First-principles data

* MgAuGa (P-62m, hexagonal), (11-20)-plane biaxial strain: +1%: r²SCAN a-axis lattice constant 7.399 Å, lattice parameter c 3.419 Å, ρ 9.024 g/cm^3, mean nearest-neighbour (NN) spacing 2.710 Å, smallest first-neighbour distance of magnesium 2.797 Å, maximum distance from Mg to its first-shell neighbors 3.419 Å; vs experiment: unstrained MgAuGa (P-62m): a = 7.368, c = 3.374 Å (296 K, X-ray diffraction)
* In4Ga3AlN8 (P-4), +3% biaxial strain in the (001) plane: PBEsol a-axis lattice constant 4.871 Å, lattice parameter c 9.044 Å, ρ 6.249 g/cm^3, mean nearest-neighbour (NN) spacing 2.008 Å, smallest first-neighbour distance of indium 2.150 Å, maximum distance from In to its first-shell neighbors 2.169 Å